Calculated properties

Compound	Space group	Case	Method	Remark	Result	experimental value
Cu4 La3 Sb4	Immm, #71	-	r²SCAN	-	net spin moment 0.00 μB per atom	-
Ca2AgZn3	Cm	(001) surface	r²SCAN	-	surface formation energy 0.67 J/m^2	-
(1 0 1)-oriented Ba1 Cu2 In5 surface	Immm, #71	-	r²SCAN	-	electron work function 3.36 eV	-
Ag2 As1 Cu1 Se4	I-4, #82	-	r2SCAN+rVV10	-	volume 23.9 Å^3/atom	-
In1 Pt1 Sr1	Pnma, #62	-	r2SCAN+rVV10	-	net spin moment 0.00 μB per atom	-
Ti4Nb3Mo2	P-1	(22-1) surface	r²SCAN	-	electron work function 4.50 eV	-
Ag2 Cd1 Ge1 S2 Te2	C2, #5	neutral Ag vacancy, Ag-rich	r2SCAN+rVV10	-	defect formation energy 0.41 eV	-
monoclinic hafnium oxide	-	-	HSE	-	position of the strongest Raman peak above 50 cm⁻¹ (HSE06) 499 cm-1; Raman scattering efficiency of the strongest peak above 50 cm⁻¹ (HSE06) 69.8 10⁻⁹ per cm and steradian; total Raman dS/dΩ (HSE06, non-LO modes with ω > 50 cm⁻¹) 349.8 10⁻⁹ per cm and steradian; integrated intensity of the strongest Raman mode normalized to the total spectral area, calculated with HSE06 20 %; ω_max(Γ) in HSE06 without LO-TO splitting 774 cm-1	highest zone-centre phonon = 774 cm⁻¹ (monoclinic, highest Raman-active mode, Raman spectroscopy)
(0 1 0)-oriented Ga1 Ir2 Tb2 surface	C2/c, #15	-	r²SCAN	-	electron work function 3.60 eV	-
tungstenite (tungsten disulfide)	P63/mmc, #194	interstitial Fe atom	the study of a defect in HSE06 (with r2SCAN+rVV10's lattice and size correction)	-	donor ionisation energy EC − ED calculated with HSE06 0.16 eV; HSE06-calculated depth ΔE of the deepest defect level from the closer of Ec and Ev 0.16 eV	-
Ag7 Cd4 Ge4 S16 Tl1	P1, #1	-	r2SCANh	-	mass density 4.90 g/cm3; energy above the convex hull of competing phases 28 meV atom⁻¹	-
chalcopyrite TlCuS2	I-42d, #122	-	r²SCAN	-	formation energy -0.32 eV per atom	formation enthalpy = -98.61 kJ/mol (298 K, EMF with liquid electrolyte)
Ag1 Sb1 Se1	Pnma, #62	-	r2SCANh	-	formation energy -0.16 eV per atom	-
Cd1 Mg1 Te2	P-4m2, #115	interstitial Ag atom	r2SCAN+rVV10	may include the filling of a band	binding energy Eb of one inserted Ag atom -1.88 eV	-
HfSeS	P3m1	-	r2SCAN+rVV10	-	mass density 6.74 g/cm3; energy above the convex hull of competing phases 2 meV atom⁻¹; atomization energy per atom 5.83 eV per atom	-
alpha-cesium molybdate	Pnma, #62	-	HSE	-	volume 24.1 Å^3/atom	volume = 23.15 Å³/atom (diffraction)
wurtzite indium phosphide	-	interstitial Ca atom	a hydrogen-like model (on r2SCAN+rVV10's band mass)	a hydrogen-like estimate	position of the defect's donor level below E_CBM 0.01 eV; energy separation between the deepest defect level and the nearest band edge 0.04 eV	-
Ga7 La24 O48 Sb1	Cm, #8	-	r2SCANh	-	computed energy gap 3.47 eV	-
Mg1 N2 Zr1	I41/amd, #141	-	r²SCAN	-	net spin moment 0.00 μB per atom	-
Fe1 O3 Sr2	Immm, #71	-	r²SCAN	-	mass density 5.18 g/cm3; energy above the convex hull of competing phases 36 meV atom⁻¹; atomization energy per atom 5.29 eV per atom	-
Pb23CoSn8Te32	Cm	-	r2SCAN+rVV10	-	mass density 7.63 g/cm3; energy above the convex hull of competing phases 25 meV atom⁻¹; atomization energy per atom 3.28 eV per atom; N(EF) 0.00 per eV per atom	-
(10-14)-oriented B2 O6 Pb1 Sn1 surface	R-3, #148	-	r²SCAN	-	surface formation energy 0.72 J/m^2	-
BiAlTeO6	P312	-	r2SCAN+rVV10	-	bulk modulus B 159 GPa	-
vacancy-ordered double perovskite cesium hexabromostannate	Fm-3m, #225	-	r²SCAN	-	volume 36.8 Å^3/atom	-
Ba1 Li2 Te2	P-3m1, #164	-	r²SCAN	-	mass density 4.27 g/cm3; energy above the convex hull of competing phases 18 meV atom⁻¹; atomization energy per atom 3.49 eV per atom	-
AlOF (aluminum oxyfluoride)	Pnma, #62	interstitial H atom	r2SCAN, against HSE06's band edges	-	position of the defect's donor level below E_CBM 2.33 eV; energy separation between the deepest defect level and the nearest band edge 2.33 eV; acceptor level above the VBM 5.13 eV; E_f(H_i⁺, EF = E_VBM) -2.37 eV	-
La2 O2 S3 Sn1	Pnma, #62	-	r2SCAN+rVV10	-	formation energy -2.41 eV per atom	-
Na2ZrO3	C2/c	-	the study of doping limits (r2SCAN, against HSE06's band edges)	-	upper limit of the Fermi level under n-type doping, measured down from the CBM 0.38 eV	-
dhcp lanthanum	P63/mmc, #194	-	r²SCAN	-	volume 37.3 Å^3/atom	volume = 37.42 Å³/atom (diffraction)
O24 Sr8 V1 Zr7	P-1, #2	-	r2SCAN0	the magnetic order is undecided	site magnetic moment (max.) 0.80 μ_B; μ_0M_s 0.00 T; FM stabilisation energy against the most favourable competing order 0.0 meV per magnetic atom	-
TbPS4 (terbium thiophosphate)	I41/acd, #142	-	HSE	-	mass density 3.81 g/cm3; energy above the convex hull of competing phases -93 meV atom⁻¹	-
HgCd3Te4	I-42m	(110) surface	r2SCAN+rVV10	-	electron affinity χ from a semilocal functional 4.65 eV; E_vac − E_VBM (semilocal DFT) 5.39 eV	-